formula & symmetry & case & experimental value & theory & remark & result \\
\hline
Ba1 Bi4 Ca1 Mn2 & P4mm & +1% biaxial strain in the (100) plane & - & DFT (PBEsol) & not the ground state & net magnetization 0.97 μ_B/atom \\
Si4 Ta1 Ti3 & Pmmm & on the lattice of ZrTi3Si4 & - & DFT (PBEsol) & - & average nearest-neighbour interatomic distance 2.647 angstrom; average Ta-site bond length (12 nearest neighbors) 2.786 angstrom \\
lonsdaleite (C) & P6$_3$/mmc & -1% biaxial strain in the (0001) plane & - & DFT (PBE) & - & lowest q = 0 optical phonon frequency ν$_{opt}$ (minus sign if imaginary) 530.0 cm^-1 \\
In2TeS & Ama2 & - & - & DFT-LDA & - & cell length a 6.707 angstrom; b-axis lattice constant 11.36 angstrom; c lattice constant 11.21 angstrom; D$_{calc}$ 6.052 g/cc; average nearest-neighbour interatomic distance 2.752 angstrom; shortest In–neighbor distance in the first coordination shell 2.479 angstrom \\
Sn & I4/mmm & - & Sn (tetragonal, I41/amd): bulk modulus 58 GPa (298 K) & PW91 & - & bulk modulus B$_0$ 34 GPa \\
Hf2 Mo1 Si2 Ti1 & P2$_1$/m & +1.2% biaxial strain in the (010) plane & - & DFT (PBE) & - & calculated band-gap energy 0.00 eV \\
O1 Zn1 & P4$_2$/mnm & - & O1 Zn1 (P63mc): highest zone-centre phonon 552 cm⁻¹ (the silent B1 mode, at 10 K, by inelastic neutron scattering, on a single crystal) & DFT (PBE) & without LO-TO splitting & highest-frequency Γ mode without LO–TO splitting 550 cm^-1 \\
YPt2AlP & P4/nmm & - & - & DFT (PBEsol) & - & volume per atom 17.5 A^3/atom \\
marcasite FeS2 & Pnnm & +2% biaxial strain in the (001) plane & - & r2SCAN meta-GGA & - & m$_h$* (harmonic average over directions) 0.806 m_e; strain energy E$_s$ 11.52 meV atom⁻¹; direction-averaged in-plane stress σ$_{ip}$ (positive for tension) 6.781 GPa \\
GaAl2Sb3 & I-4m2 & +0.5% uniaxial strain along [001] & - & DFT (PBEsol) & without LO-TO splitting & highest-frequency Γ mode without LO–TO splitting 334 cm^-1 \\
Al2Ni & Immm & - & - & MACE-MPA-0 (machine-learned potential) & doubtful & volume per atom 13.3 A^3/atom \\
Ag1 Ga1 O2 & P3m1 & - & - & MACE-MPA-0 (machine-learned potential) & - & formation energy -1.08 eV per atom \\
Ag1 Hg1 Mg1 Sn1 & F$\bar{4}$3m & - & - & PET-OMAD-S (machine-learned potential) & - & volume per atom 20.9 A^3/atom \\
Ge2 Si1 Sn1 & P3m1 & -1% biaxial strain in the (0001) plane & - & GFN1-xTB (tight binding) & - & strain energy E$_s$ 2.111 meV atom⁻¹; direction-averaged in-plane stress σ$_{ip}$ (positive for tension) -1.293 GPa \\
Al1 Ga2 O6 Sc1 & R3 & R3 order with 12% unlike pairs & - & DFT (PBEsol) & - & E$_{rel}$ (reference: R3 ordering, 75% unlike pairs) 3.208 meV atom⁻¹ \\
S5 Se3 Zn8 & P3m1 & -2% biaxial strain in the (0001) plane & - & Stillinger-Weber (force field) & - & strain energy E$_s$ 7.296 meV atom⁻¹; direction-averaged in-plane stress σ$_{ip}$ (positive for tension) -2.955 GPa \\